Calculated properties

| formula | symmetry | case | functional | remark | result | experiment |
|---|---|---|---|---|---|---|
| Cs2AgAuO2 | C2/m | 1 + 1 superlattice | PBEsol | doubtful | direction-averaged hole mass m$_h$ (harmonic mean) 0.570 m₀ | - |
| Cs2Ta2Se3S3 | P3m1 | 2 + 2 superlattice | PBEsol | - | E$_f$ -1.07 eV/atom | - |
| NiPd | P4/nmm | 4 + 4 superlattice | PBE | - | average volume per atom 13.2 Å^3/atom | - |
| zinc-blende Si$_{0.5}$Ge$_{0.5}$ | F$\bar{4}$3m, cubic | superlattice, 1/1 stacking | GFN1-xTB (tight binding) | - | average volume per atom 23.1 Å^3/atom | - |
| Sn$_2$Ge$_2$S$_4$Se$_3$Te | P3m1, trigonal | superlattice, 2/2 stacking | r²SCAN+rVV10 | - | DOS within ~0.4 eV of E$_F$ 0.202 states/eV per atom | - |
| MnPtTe2 | Pmma | - | PBE | - | magnetization M 0.81 Bohr magnetons per atom | - |
| PbGeSn$_2$S$_2$Se$_2$ | P4/mmm, tetragonal | superlattice, 3/3 stacking | LDA | - | mass density 6.462 g/cm3; mean NN distance 2.783 Å; lattice parameter along the a axis 4.069 Å; c lattice constant 34.42 Å; average distance from Pb to its 6 nearest neighbors 2.914 Å; average distance from Ge to its 6 nearest neighbors 2.836 Å | - |
| Pt4GeSi3 | Pm | - | PBEsol | - | mass density 12.82 g/cm3; mean NN distance 2.428 Å; lattice parameter along the a axis 5.623 Å; b 3.626 Å; c lattice constant 5.953 Å; conventional-cell β 90.19 ° | - |
| NbS$_2$ | - | isolated sheet, bilayer, one layer rotated by 180°, S directly above S | PBE+D3(BJ) | - | WF 6.09 eV | - |
| Ta4GeSi7 | Imm2 | - | PBE | - | DOS within ~0.4 eV of E$_F$ 0.285 states/eV per atom | - |
| AlGaNAs | Pmm2, orthorhombic | - | PBE | - | E$_f$ -0.35 eV/atom | - |
| Fe$_6$NiPt | P4/mmm, tetragonal | superlattice, 1/1 stacking | EAM (force field) | doubtful: it relaxed to a cell whose proportions differ from the given one's by over 8% | stiffness matrix element C44 124.1 GPa; VRH Poisson's ratio 0.319; polycrystalline P-wave velocity 5.309 km/s; aggregate shear-wave velocity V$_S$ 2.737 km/s; θ$_D$ from elastic constants 403.9 K | - |
| HfNbCN | R3m, rhombohedral | superlattice, 2/2 stacking | LDA | - | DOS within ~0.4 eV of E$_F$ 0.322 states/eV per atom | - |
| PtTe$_2$ | - | isolated sheet | PBE+D3(BJ) | - | ionization energy 4.67 eV | - |
| EuCd$_2$SbAs | P$\bar{3}$m1, trigonal | superlattice, 2/2 stacking | PBE | - | E$_f$ -0.56 eV/atom | - |
| NaAgTe | P4/nmm, tetragonal | - | LDA | doubtful: the gap is so narrow that the bands may be inverted | electron effective mass 0.05 m₀ | - |
| CoPt | P4/nmm | 2 + 2 superlattice | PET-OMat-S (machine-learned potential) | - | G$_H$ 90.72 GPa; isotropic Young's modulus in the Voigt–Reuss–Hill (VRH) scheme 237.6 GPa; VRH Poisson's ratio 0.310; polycrystalline P-wave velocity 4.568 km/s; aggregate shear-wave velocity V$_S$ 2.399 km/s; θ$_D$ from elastic constants 336.4 K | CoPt (phase not stated): Young's modulus = 196.13 GPa (tempered after quenching, partly ordered) |
| Hf3ZrSiCN2 | Pm | 1 + 1 superlattice | PET-MAD-S 1.6 (machine-learned potential) | - | θ$_D$ from elastic constants 455.2 K | - |
| ordered In$_{0.5}$Ga$_{0.5}$Se | - | isolated sheet, 2L, θ = 0°, Se-over-hollow registry | HSE06 | doubtful | ionization energy 6.14 eV | - |
| cubic ScN | - | - | rev-vdW-DF2 | - | G$_H$ 163.2 GPa; isotropic Young's modulus in the Voigt–Reuss–Hill (VRH) scheme 388.0 GPa; stiffness matrix element C11 417.1 GPa; stiffness matrix element C12 102.9 GPa; stiffness matrix element C44 167.5 GPa; VRH Poisson's ratio 0.189 | - |
| A15 Nb$_3$Ge | - | - | r2SCAN | - | average volume per atom 17.0 Å^3/atom | volume = 17.25 Å³/atom (diffraction) |
| AsBrZn2 | - | two-dimensional structure | r²SCAN+rVV10 | doubtful | ionization energy 4.41 eV | - |
| cubic perovskite MgAgF$_3$ | Pm$\bar{3}$m, cubic | - | PBE | - | lattice parameter along the a axis 3.978 Å; mass density 4.991 g/cm3; mean NN distance 2.154 Å; average distance from Ag to its 12 nearest neighbors 2.813 Å | a = 3.918 Å (powder) |
| BaSrPt$_2$P$_2$ | P$\bar{3}$m1, trigonal | - | PBEsol | - | DOS within ~0.4 eV of E$_F$ 0.491 states/eV per atom | - |
| CsO | Immm, orthorhombic | - | PBE | - | direction-averaged hole mass m$_h$ (harmonic mean) 2.256 m₀ | - |
| NiBr2 | - | sheet, two layers, turned 180°, Br over Br | PBE+D3(BJ) | - | ionization energy 5.90 eV | - |
| ZrS$_2$ | - | isolated sheet, bilayer, one layer rotated by 180°, S over deeper-lying S | PBE+D3(BJ) | - | adhesion energy between the two layers 0.363 J/m2 | - |
| InBNSb | R3m, rhombohedral | - | PBEsol | - | E$_f$ 0.09 eV/atom | - |
| InAlPSb | Pmm2, orthorhombic | - | PET-MAD-S 1.6 (machine-learned potential) | - | E$_f$ -0.32 eV/atom | - |
| Mo2SSe3 | P3m1 | - | GFN1-xTB (tight binding) | doubtful: it relaxed to a cell whose proportions differ from the given one's by over 8% | direction-averaged hole mass m$_h$ (harmonic mean) 1.249 m₀ | - |
| ordered NiSi$_{0.75}$Ge$_{0.25}$ | Pm, monoclinic | - | GFN1-xTB (tight binding) | doubtful: it relaxed to a cell whose proportions differ from the given one's by over 8% | average volume per atom 13.8 Å^3/atom | - |
| Pb$_4$C$_2$SnGe | P3m1, trigonal | superlattice, 1/1 stacking | TPSS | doubtful: it includes the strain energy of another functional's geometry | E$_f$ 0.91 eV/atom | - |